DFT results

- ZnO (Cmmm): r2SCAN net magnetization 0.00 μB per atom [measured: ZnO (P63mc): saturation moment per atom = 0.0045 μB (298 K, defect-induced magnetism, 480 nm thick film, maximum versus thickness; bulk is diamagnetic, SQUID magnetometry)]
- monoclinic CrVTe₄ (P2/m): r2SCAN+rVV10 (remark: the magnetic order is undecided) net magnetization 0.00 μB per atom
- In2WN4 (Fd-3m): r2SCAN net magnetization 0.00 μB per atom
- SrCoN (Cmcm): HSE06 net magnetization 0.00 μB per atom
- triclinic BPTeSe₃ (P-1): r2SCAN+rVV10 net magnetization 0.00 μB per atom
- orthorhombic magnesium heptaboride (Amm2): r2SCAN net magnetization 0.00 μB per atom
- monoclinic YSi₅ (P2/m): r2SCAN net magnetization 0.00 μB per atom
- monoclinic Cu₈Cr₄Ge₃O₁₆ (P2/m): r2SCAN+U net magnetization 0.00 μB per atom
- tetragonal RbCdAs (P4/nmm): r2SCAN+rVV10 net magnetization 0.00 μB per atom
- cubic Fe₃Pt (Fm-3m): r2SCAN net magnetization 2.35 μB per atom [measured: Fe0.75Pt0.25 (Pm-3m): saturation moment per atom = 2.15 μB]
- cubic KBe₄P₃ (P-43m): r2SCAN net magnetization 0.00 μB per atom
- hexagonal Re₂FeB₆ (P6₃/mmc): r2SCAN (remark: the magnetic order is undecided) net magnetization 0.09 μB per atom